FeIr2Rh in I4/mmm, (100) surface, 5.7 Å film; HSE03; computed energy band gap: 0.00 eV
SrI4 in P-1, neutral V(I) (next to 1 I and 3 Sr), cell size N_atoms = 30; r²SCAN+D4; net spin magnetisation per cell: 1 μ_B; maximum local spin moment: 0.432 μ_B
GdAl3C3 in P6_3/mmc, neutral V(Al) (3-fold site), 42-site supercell, all Δμ = 0 relative to the elemental phases; DFT (r2SCAN) (remark: doubtful: it includes the strain energy of another functional's geometry); formation energy: 5.95 eV
ZrNi2Si2 in I4/mmm, Ta(Zr), 1-in-5 replacement; DFT (r2SCAN); substitution energy E_sub: 1.74 eV
ordered Hf0.6Ti0.4S2, P(S) (site 3 of 5) in a sheet, 1-in-20 replacement; vdW-DF; computed max. energy gap near E_F: 0.575 eV; computed HOMO-LUMO gap: 0.000 eV
NbAu in Cmme; hybrid DFT (HSE06); computed energy band gap: 0.00 eV
HfTaSi2C4 (11-20) surface in P3m1, d_slab = 8.1 Å; DFT (PBEsol); workfunction: 3.52 eV
ZrNbCo4 in F-43m, W(Zr), 1-in-4 replacement; DFT (r2SCAN); DOS near E_F (about ±0.4 eV): 1.055 states/eV per atom; spin polarisation near the Fermi level: -5.96 %; net spin magnetisation per cell: 22.69 μ_B; maximum local spin moment: 1.616 μ_B
CaCuSb (11-20) surface in P6_3/mmc, d_slab = 8.8 Å; DFT (PBEsol); conduction band minimum below the vacuum level: 3.23 eV
Li2Pb2S3 in C2/m; GAM; cell volume per atom: 25.1 Å^3/atom
CrCo2 (001) surface in Cmcm, d_slab = 9.8 Å; PET-OMat-S (machine-learned potential); surface energy: 2.71 J/m^2
Ta4Nb5Rh in P4/mmm, (101) surface, 9.6 Å film; DFT (r2SCAN); average nearest-neighbor distance: 2.726 Å; separation of the film's two opposite outermost atomic planes: 8.651 Å; minimum distance between any two atoms: 2.650 Å
Mg2Au3Cu in Cmmm; MS-B86bl; computed energy band gap: 0.00 eV
Ir2PtGe4 (001) surface in C2/m, d_slab = 5.6 Å; DFT (r2SCAN); workfunction: 4.58 eV
Ti2NbCo6Al3 in Pmm2, Ta(Ti) (next to 4 Al and 8 Co), 1-in-8 replacement; r²SCAN+rVV10+SOC (remark: doubtful: it includes the strain energy of another functional's geometry); substitution energy E_sub: 0.94 eV
CaV2O5 in Pmmn; DFT (PBEsol); unit-cell edge length a: 3.556 Å; b-axis length: 11.27 Å; c: 4.883 Å; vs observed: a = 3.6 Å (X-ray diffraction, on the paper's own axes)
ordered Si0.5Ge0.25Sn0.25 (010) surface in Fmm2, 14.5-Å-thick slab passivated with hydrogen; PET-OMAD-S (machine-learned potential); surface energy γ relative to the bulk crystal and gas-phase H2: 0.246 J/m^2
Ga4Al3As7 in Imm2, P(As) (site 4 of 7), 1-in-14 replacement; GW (G0W0@PBEsol); computed max. energy gap near E_F: 1.742 eV; computed HOMO-LUMO gap: 1.742 eV
MnAg4Pt4 in Cm; DFT (PBEsol); computed energy band gap: 0.00 eV
L12 Fe3Pt in Pm-3m, Pd substituting for Pt, 1 in 8; HISS (remark: doubtful: the cells may be in different spin or electronic states, so their differences needn't come from the stated change); DOS near E_F (about ±0.4 eV): 0.168 states/eV per atom; spin polarisation near the Fermi level: -7.56 %; net spin magnetisation per cell: 76.96 μ_B; maximum local spin moment: 3.256 μ_B
SrAu4In in F-43m, K substituting for Sr, 25% K; WC; DOS near E_F (about ±0.4 eV): 0.504 states/eV per atom
black elemental phosphorus, Br(P), 1-in-24 replacement; r²SCAN+D3(BJ); unit-cell edge length a: 3.309 Å; b-axis length: 10.88 Å; c: 4.420 Å; average of the 3 shortest interatomic distances from the doping site: 2.723 Å; change in cell volume per atom: 2.741 %
MgCuP in P6_3/mmc, Ga(Mg), dopant: Ga, 25%; hybrid DFT (HSE06); DOS near E_F (about ±0.4 eV): 0.133 states/eV per atom
β-tricalcium dinitride; DFT-LDA (remark: doubtful: it includes the strain energy of another functional's geometry); ΔH_f: -1.33 eV per atom; vs observed: Ca3N2 (Ia-3): formation enthalpy = -429.3 kJ/mol
Zr2Ag4Zn3 in Fmmm; SevenNet-l3i5 (machine-learned potential); ΔH_f: -0.15 eV per atom
Heusler MnCo2Ge, Re(Mn), 1-in-8 replacement; DFT (r2SCAN); unit-cell edge length a: 5.715 Å; average of the 8 shortest interatomic distances from the doping site: 2.472 Å; change in cell volume per atom: 1.559 %
GeSi3C3Sn in Amm2, B substituting for C (4-fold site), 1 in 12; hybrid DFT (HSE06); DOS near E_F (about ±0.4 eV): 0.051 states/eV per atom
Sc2ZrN3 (001) surface in Immm, d_slab = 9.5 Å; MS-B86bl; workfunction: 1.91 eV
ZnPbTi4N2 in P-6m2, Co(Ti) (site 2 of 2), 1-in-16 replacement; PET-OMat-S (machine-learned potential) (remark: doubtful: it includes the strain energy of another functional's geometry); substitution energy E_sub: 2.22 eV
YNbO4 in P2/c, (010) surface, 5.4 Å film; DFT (r2SCAN); ionization potential (IP): 7.33 eV
YPtP (11-20) surface in P-6m2, d_slab = 10.2 Å; DFT-LDA; DOS near E_F (about ±0.2 eV): 0.353 states/eV per atom
gupeiite (triiron silicide), silicon-site vanadium, 1-in-8 replacement; DFT (PBEsol) (remark: doubtful); substitution energy E_sub: 0.98 eV